Calculated properties

1. downeyite (SeO2): vdW-DF2 energy of formation -0.7 eV/atom; vs experimental value: formation enthalpy = -225 kJ/mol (298 K)
2. half-Heusler TiNiSb: RPBE lattice constant a 6.000 Å; vs experimental value: a = 5.872 Å (diffraction)